Within PBEsol+U, a Ca-on-Sr substitution (Ca_{Sr}) (12-fold site) in Ruddlesden–Popper Ti2Sr3O7 (1 in every 12 substituted) is found to have a computed widest gap in the density of states around E_F of 2.297 eV and a computed electronic gap between occupied and empty levels of 2.297 eV. In experiments on undoped Ti2Sr3O7 (I4/mmm), the band gap is 3.44 eV (powder, 295 K, diffuse reflectance).

Within DFT (LDA), a Ca-on-Li substitution (Ca_{Li}) in ordered Na0.5Li0.5C (Imm2) (1 in every 8 substituted) is found to have a computed widest gap in the density of states around E_F of 2.913 eV and a computed electronic gap between occupied and empty levels of 0.000 eV.

Al5GaSb6 (Pm) was studied in revTPSS, where its computed widest gap in the density of states around E_F equals 0.975 eV and its computed electronic gap between occupied and empty levels equals 0.975 eV.

Within DFT-PBEsol, an As-on-Se substitution (As_{Se}) in a sheet of gallium selenide (GaSe) (dopant: As, 25%) is found to have a computed widest gap in the density of states around E_F of 0.990 eV and a computed electronic gap between occupied and empty levels of 0.000 eV.

Within DFT-PBE, a Li-on-Na substitution (Li_{Na}) in LuNaO2 (I4_1/amd) (1 in every 8 substituted) is found to have a computed widest gap in the density of states around E_F of 4.262 eV and a computed electronic gap between occupied and empty levels of 4.262 eV.

Within DFT-PBE, ordered Mg0.5Zn0.5O (R-3m) is found to have a computed widest gap in the density of states around E_F of 2.438 eV and a computed electronic gap between occupied and empty levels of 2.438 eV. Experimentally, Mg0.5Zn0.5O (alloy) has a band gap of 4.5 eV (film, metastable solid solution).

Within DFT (LDA), neutral antisite Se on the Bi sublattice (Se_{Bi}) in BiNaSe2 (R3m) (32-atom host supercell) is found to have a computed widest gap in the density of states around E_F of 0.438 eV and a computed electronic gap between occupied and empty levels of 0.000 eV.

Sb substituting for Ge in GeSiO4 (C2221) (1 in 4) was studied in HSE06@PBE, where its computed widest gap in the density of states around E_F equals 2.438 eV, its computed electronic gap between occupied and empty levels equals 1.754 eV, its total spin magnetic moment of the cell equals 1 Bohr magnetons and its largest on-site spin moment equals 0.193 Bohr magnetons.